## tetragonal GaIn₂As₃ (space group I-4m2), neutral antisite Ga on the In sublattice, 30-atom cell, from the pure elements
rev-vdW-DF2 results
remark: doubtful: it includes the strain energy of another functional's geometry
ΔEf: -0.41 eV

## WVS4 (space group P-6m2), Sb substituting for W, 1 in 4
MACE-MPA-0 (machine-learned potential) results
remark: doubtful: it includes the strain energy of another functional's geometry
energy of substitution: 4.64 eV

## CdI2-type MgI2 (space group P-3m1)
PBE+D3(BJ) results
εs: 7.5

## Sc3In2N5 (space group C2/m), neutral N vacancy (next to 4 In and 2 Sc), 30-atom cell, from the pure elements
PET-OMAD-S (machine-learned potential) results
ΔEf: 1.71 eV

## trigonal VSeTe (space group P-3m1)
PBE+D3(BJ) results
largest local magnetic moment (spin contribution): 0.827 μ_B

## Pb2SnS3 (space group P21/m), Cu substituting for Pb (site 2 of 2), 1 in 8
DFT (PBE) results
calculated E_LUMO − E_HOMO: 0.000 eV
calculated max. energy gap near EF: 0.215 eV

## hexagonal Ga₂Ca (space group P6₃/mmc)
r2SCAN meta-GGA results
remark: doubtful: it includes the strain energy of another functional's geometry
E_f: -0.60 eV atom⁻¹
measured: formation enthalpy -116 kJ/mol (give or take 0.05, at 298 K, by liquid-gallium solution calorimetry)

## chalcopyrite SnMgAs₂ (space group I-42d)
SevenNet-0 (machine-learned potential) results
E_f: -0.33 eV atom⁻¹

## (110) orthorhombic SrCO₃ surface (space group Pnma), 8.4 Å film
DFT (PBE) results
calculated energy band gap: 3.11 eV

## Ba2AlTaO6 (space group P4/mmm), neutral Ba vacancy, 40-atom cell
r2SCAN meta-GGA results
largest local magnetic moment (spin contribution): 0.305 μ_B

## Mg3Zn2O5 (space group C2/m)
rigid-ion Morse (force field) results
cell volume per atom: 9.3 Å3/atom

## (11-20) N-phase NbNaO₃ surface, 5.5 Å film
DFT (PBE) results
VBM depth below vacuum: 5.79 eV